DFT results

In experiments on bulk NbRu3 (phase not stated), the band gap is 0 eV (a metal, no gap). Within PBEsol, the (311) surface of L12 NbRu3 [Pm-3m] (5.8 Å film) is found to have a calculated band gap of 0.00 eV.

The (110) surface plane of Ni4Pt4CoFe [P4mm, tetragonal] (7.5 Å thick layer) was studied in HISS, where its calculated band gap equals 0.00 eV.

The (010) surface plane of CdSiN2 [Pna2_1, orthorhombic] (16.7 Å thick layer) was studied in HSE06, where its calculated band gap equals 2.68 eV.

A (10-10) thin film of InRuSc (thickness ≈ 11 Å, indices referred to the ordered cell) was studied in r2SCAN, where its calculated band gap equals 0.00 eV.

Within HSE06, InAuTi4C2 [P-6m2, hexagonal] is found to have a calculated band gap of 0.00 eV.

The (001) surface plane of Zn4Au2Zr3 [C2/m, monoclinic] (14.0 Å thick layer) was studied in r²SCAN+SOC, where its calculated band gap equals 0.00 eV.

Within HISS, the (100) surface of Hf2WTiO8 [Cmm2] (10.0 Å film) (remark: doubtful) is found to have a calculated band gap of 1.99 eV.

Within HSE06, the (111) surface plane of L12 Rh3Nb (6.7 Å thick layer) is found to have a calculated band gap of 0.00 eV.

Within HISS, the (010) surface plane of ZrCaO3 [Cmcm, orthorhombic] (10.3 Å thick layer) is found to have a calculated band gap of 3.34 eV.

Within r2SCAN, GaZnMg4 [P4/mmm, tetragonal] is found to have a calculated band gap of 0.00 eV.

Within PBEsol+DMFT, Pt4NiCo3Fe4 [Imm2, orthorhombic] is found to have a calculated band gap of 0.00 eV.

Experimentally, BaSi2 (Pnma) has a band gap of 1.24 eV (diffuse reflectance). BaSi2 [C2/m, monoclinic] was studied in HSE06, where its calculated band gap equals 0.00 eV.

Within r²SCAN+rVV10, InScYN3 [P4/nmm, tetragonal] is found to have a calculated band gap of 0.87 eV.

The (100) surface plane of Ta2TiSi2 [P4/mbm, tetragonal] (13.2 Å thick layer) was studied in HSE06, where its calculated band gap equals 0.00 eV.

Within HSE06, Hf3Sc2N4 [P-3m1, trigonal] is found to have a calculated band gap of 0.00 eV.

Ba2InGa3O8 [R-3m] was studied in r²SCAN+D4, where its calculated band gap equals 1.90 eV.